First-principles data

In experiments on bulk HfO2 (monoclinic, P21/c), the smallest direct gap is 5.61 eV (powder, 300 K, diffuse reflectance).
Task: estimate the r2SCAN+SOC result for the (100) surface plane of monoclinic HfO₂ (space group P2₁/c) (15.1 Å film).
Answer: theoretical direct gap Eg,dir 4.266 eV

Q: What does SCAN+rVV10 give for La₂Ir₃AgGa₄ (space group P4̄m2)?
A: The DOS within ~0.4 eV of EF is 0.651 states/eV per atom.

Q: What does r2SCAN+SOC give for the V(La)[0] defect (site 4 of 4) in CaLa₉Y₂ (space group P4/mmm) (24-atom cell, from the pure elements) (remark: doubtful: it includes the strain energy of another functional's geometry)?
A: The E_form is 1.45 eV.

Task: estimate the r2SCAN result for SrInGaO4 (space group Imma).
Answer: formation energy from the elements -2.20 eV per atom